Simulation summary

compound	symmetry	case	experimental value	method	remark	result
NiCu$_{2}$Zn	P4/mmm	-	volume = 12.01 Å³/atom (diffraction)	PET-OMAD-S (machine-learned potential)	-	volume per atom 11.4 Å^3/atom
BiCo$_{6}$InN$_{2}$	P4/mmm	-	-	PBE	-	D(E) averaged from about 0.2 eV below to about 0.2 eV above E$_{F}$ 0.715 states/eV per atom; spin polarization near the Fermi level -60.56 %; largest local spin magnetic moment μ$_{spin}$ 1.045 μ_B
MgCd$_{4}$Te$_{5}$	Imm2	-	-	PBE	-	d$_{max}$ from Cd to its first coordination shell 2.870 Å
Cu$_{2}$O	Pn$\bar{3}$m	+1.5% uniaxial strain along [001]	-	MACE-MPA-0+D3(BJ) (machine-learned potential)	-	lowest zone-centre optic mode frequency (negative when imaginary) 49.31 cm⁻¹
α-CsSnI$_{3}$	-	+1.6% uniaxial strain along [001]	unstrained CsSnI3 (Pnma): volume = 43.59 Å³/atom (300 K, diffraction)	PET-OMAD-S (machine-learned potential)	-	volume per atom 46.6 Å^3/atom
PtNi$_{5}$	Pmmm	-3% uniaxial strain along [001]	-	MEAM (force field)	-	volume per atom 11.5 Å^3/atom
Tl$_{2}$NiSnTe$_{4}$	I$\bar{4}$2m	-	-	r²SCAN	doubtful: it relaxed to a cell whose proportions differ from the given one's by over 8%	volume per atom 32.5 Å^3/atom
Ga5Al3Se8	P3m1	-	-	vdW-DF-cx	doubtful: it includes the strain energy of another functional's geometry	formation energy -0.66 eV/atom